Simulation summary

crystal & space group & case & experiment & functional & remark & result \\
\hline
pyrite-type SnO$_2$ & Pa$\bar{3}$, no. 205 & pressure: 8 GPa & SnO2 (P42/mnm) at ambient pressure: electron mass = 0.3 m_e (density-of-states) & PBEsol+D3 & - & CBM effective mass 0.12 mₑ \\
Cr3Se4 & C2/m & - & - & PBEsol & - & average Cr-site bond length (first coordination sphere) 2.622 angstrom \\
Zr$_2$Ni$_2$Ge$_3$Si & Pm, no. 6 & +3.6% [100]/[010] shear strain & - & MACE-MPA-0 (machine-learned potential) & - & energy relative to the unstrained structure 2.739 meV per atom; shear stress τ 1.535 GPa \\
Cd3F2Br2Cl2 & Fmmm & -1% uniaxial strain along [001] & - & HSE06@PBE & - & calculated direct gap E$_g$,dir 3.336 eV \\
Mo$_4$S$_5$Te$_3$ & Pm, no. 6 & +2% [010] uniaxial strain & - & LDA & doubtful: the gap is so narrow that the bands may be crossed or inverted & calculated VBM–CBM gap 0.11 eV \\
L21 Ni$_2$ZnGe & - & pressure: 1.5 GPa & - & PET-OMat-S (machine-learned potential) & - & minimum optical phonon frequency ω$_{min}$ at the Γ point (imaginary modes negative) 145.6 cm⁻¹ \\
CrMnSTe & P3m1 & - & - & PBE & - & near-Fermi-level density of states (DOS, window half-width ≈ 0.2 eV) 0.537 states/eV per atom; average band velocity magnitude at E$_F$ 2.653 10⁵ m/s; spin polarization near E$_F$ -63.26 %; highest spin magnetic moment among all atomic sites 3.423 μB \\
RbLiTa2O6 & Pmm2 & - & - & PBEsol & - & calculated VBM–CBM gap 2.14 eV \\
ZnHgS2 & P-4m2 & - & - & PET-MAD-S 1.6+D3(BJ) (machine-learned potential) & - & C44 25.22 GPa; ν (Hill average) 0.367; polycrystalline longitudinal elastic wave velocity v$_l$ 3.896 km s⁻¹; aggregate shear-wave velocity V$_S$ 1.786 km s⁻¹; Debye temperature Θ$_D$ from the average sound velocity 213.0 K \\
NbW$_2$Mo$_3$ & C2/m, no. 12 & -1.6% isotropic strain within the (010) plane & - & r²SCAN & - & cell parameter a 9.370 angstrom; lattice parameter b 4.574 angstrom; unit-cell edge length c 5.413 angstrom; ρ$_{calc}$ 13.10 g cm⁻³; average nearest-neighbor distance 2.702 angstrom; minimum first-shell distance around W 2.699 angstrom \\
GaBN$_2$ & P3m1, no. 156 & - & - & LDA & - & enthalpy of formation -0.68 eV per atom \\
Ba$_2$SrSn$_3$O$_9$ & P4/mmm, no. 123 & - & - & HSEsol & - & calculated VBM–CBM gap 1.96 eV \\
BaSnS$_2$ & P2$_1$/c, no. 14 & +1% [010] uniaxial strain & BaSnS2 (monoclinic, P21/c): a = 6.092, b = 12.162, c = 6.246 Å (P21/c setting, powder XRD, on the paper's own axes); unstrained BaSnS2 (monoclinic, P21/c): density = 4.65 g/cm³ (calculated from X-ray cell) & r²SCAN & - & cell parameter a 6.131 angstrom; lattice parameter b 12.45 angstrom; unit-cell edge length c 6.302 angstrom; ρ$_{calc}$ 4.450 g cm⁻³; average nearest-neighbor distance 2.711 angstrom; minimum first-shell distance around Ba 3.170 angstrom \\
Nb$_2$Mo$_2$CN$_3$ & P3m1, no. 156 & - & - & SCAN & - & near-Fermi-level density of states (DOS, window half-width ≈ 0.2 eV) 0.251 states/eV per atom \\
face-centered cubic Ir & - & - & volume = 14.15 Å³/atom (diffraction) & revTPSS & - & volume per atom 14.1 Å3/atom \\
Al$_5$P$_2$As$_2$Sb & I$\bar{4}$m2, no. 119 & - & - & PBE & - & enthalpy of formation -0.45 eV per atom \\
SiSn & F-43m & - & - & HSE06@PBE & - & calculated direct gap E$_g$,dir 1.321 eV \\
NbTi$_2$MoN$_4$ & P4/mmm, no. 123 & pressure: 6 GPa & - & PBEsol & - & cell parameter a 3.010 angstrom; unit-cell edge length c 8.485 angstrom; ρ$_{calc}$ 7.360 g cm⁻³; average nearest-neighbor distance 2.103 angstrom; minimum first-shell distance around Ti 2.075 angstrom; distance from Ti to its farthest first-shell neighbor 2.168 angstrom \\
SrCo$_3$Mn$_4$O$_{12}$ & Im$\bar{3}$, no. 204 & - & - & r²SCAN & - & calculated band gap on the k-point mesh, which may exceed the true gap (0 if below 0.1 eV) 0.00 eV \\
TiSSe & - & nanosheet, constrained to the SnSSe lattice & - & PBE & - & minimum optical phonon frequency ω$_{min}$ at the Γ point (imaginary modes negative) -33.94 cm⁻¹ \\
GeSi$_5$N$_8$ & Pm, no. 6 & - & - & SevenNet-l3i5 (machine-learned potential) & - & volume per atom 10.9 Å3/atom \\
CuBiO2 & P4mm & - & - & PBEsol & - & volume per atom 14.0 Å3/atom \\
Ru$_2$PtNi$_2$Si$_{10}$ & R3m, no. 160 & - & - & r²SCAN & - & ρ$_{calc}$ 6.143 g cm⁻³; average nearest-neighbor distance 2.369 angstrom; cell parameter a 3.894 angstrom; unit-cell edge length c 49.12 angstrom; mean Pt-site bond distance (CN = 8) 2.482 angstrom \\
TlBiW$_2$O$_6$ & Pmm2, no. 25 & - & - & HSE06 & - & calculated VBM–CBM gap 0.00 eV \\